Within SevenNet-0 (machine-learned potential), hexagonal ZnAgSb [P6$_{3}$mc, No. 186] (remark: doubtful: it relaxed to a cell whose proportions differ from the given one's by over 8%) is found to have a K$_{0}$ of 54 GPa.
tetragonal MoPdNi$_{2}$Ge$_{2}$ [P4mm, No. 99] was studied in PBEsol, where its mean atomic volume equals 13 Å³/atom.
Within r2SCAN+rVV10, cinnabar-type mercury(II) selenide (+2.4% shear strain between [11-20] and [1-100]) is found to have a direction-averaged hole mass m$_{h}$ (harmonic mean) of 0.882 m_0, a median of the optical transition energies of 3.695 eV, an energy difference ΔE with respect to the unstrained lattice of 0.719 meV/atom and a shear stress σ$_{s}$ of 0.364 GPa. As measured, unstrained HgSe (zinc blende, F-43m) has a hole mass of 0.78 m_e.
rhombohedral TlUF$_{6}$ [R-3, No. 148] was studied in revM06, where its mean atomic volume equals 17 Å³/atom.
PdNi2InSb [P3m1] (+1% biaxial strain in the (0001) plane) was studied in HSE06, where its D(E) averaged from about 0.2 eV below to about 0.2 eV above E$_{F}$ equals 0.384 states/eV per atom, its energy difference ΔE with respect to the unstrained lattice equals 3.098 meV/atom and its average in-plane normal stress (+ tensile, − compressive) equals 2.826 GPa.
Within WC, trigonal ordered Cd$_{0.5}$Zn$_{0.5}$Se [P3m1, No. 156] is found to have a computed direct band gap of 0.547 eV. Experimentally, Cd0.5Zn0.5Se (alloy, F-43m) has a band gap of 2.1 eV (experimental value quoted from Adachi's 2009 compilation).
Ga2Sc3N5 [C2/m] (+2% biaxial strain in the (010) plane) was studied in r2SCAN, where its computed electronic band gap equals 1.5 eV.
triclinic C$_{14}$H$_{6}$Mn$_{2}$O$_{6}$ [P-1, No. 2] (at 3 GPa) was studied in HSE06+D3, where its computed electronic band gap equals 3.9 eV.